Simulation summary

1. Li2Ba2BeSi5O14 in P2_1: r2SCAN ΔH_f -3.03 eV per atom
2. strontium zirconium rhenium oxide (Sr2ZrReO6) in C2/m: r2SCAN maximum magnetic moment on an individual atom 1.35 μ_B, spontaneous magnetization 0.00 T, min(E_non-FM) − E_FM -91.9 meV per magnetic atom
3. yttrium tin fluoride (YSnF7) in P2_1: r2SCAN+rVV10 net magnetic moment μ 0.00 μ_B/atom
4. strontium bismuth oxide (SrBi2O6) in P-31m: HSE06 net magnetic moment μ 0.00 μ_B/atom
5. MoN (molybdenum mononitride) in P6_3/mmc, NM calculation: r2SCAN average volume per atom 10.0 Å³ per atom; vs experimental value: MoN (P63mc): volume 10.01 Å³/atom (diffraction)
6. TmCoAl in Cmcm: r2SCAN ΔH_f -0.40 eV per atom
7. FeSb2O6 in P4_2/mnm: r2SCAN+U ΔH_f -1.68 eV per atom
8. K6Po2Te in P-62m: r2SCAN+rVV10 calculated smallest direct gap 1.72 eV
9. Sc12Ni3Zn4 in R3: PBE average volume per atom 20.0 Å³ per atom
10. gold niobium telluride (Au3NbTe4) in P-42m: r2SCAN+rVV10 average volume per atom 27.9 Å³ per atom
11. manganese iron selenide (MnFe2Se4) in P222: r2SCAN average volume per atom 26.0 Å³ per atom
12. K2Sr(O2)2 in I-42d: DD-r2SCANH with spin-orbit coupling calculated energy gap 6.41 eV
13. manganese cobalt carbide (Mn2Co6C) in Pm-3m: r2SCAN average volume per atom 11.0 Å³ per atom
14. europium rhodium hydride (EuRhH3) in Pm-3m: r2SCAN shear modulus G 46 GPa, Young modulus 123 GPa
15. beta-copper iodide in P-3m1: HSE06 calculated energy gap 2.90 eV; vs experimental value: CuI (F-43m): band gap 2.9 eV (298 K, direct)
16. NaMgH3 (sodium magnesium hydride) in Pm-3m: r2SCAN average volume per atom 11.2 Å³ per atom; vs experimental value: NaMgH3 (Pnma): volume 11.39 Å³/atom (diffraction)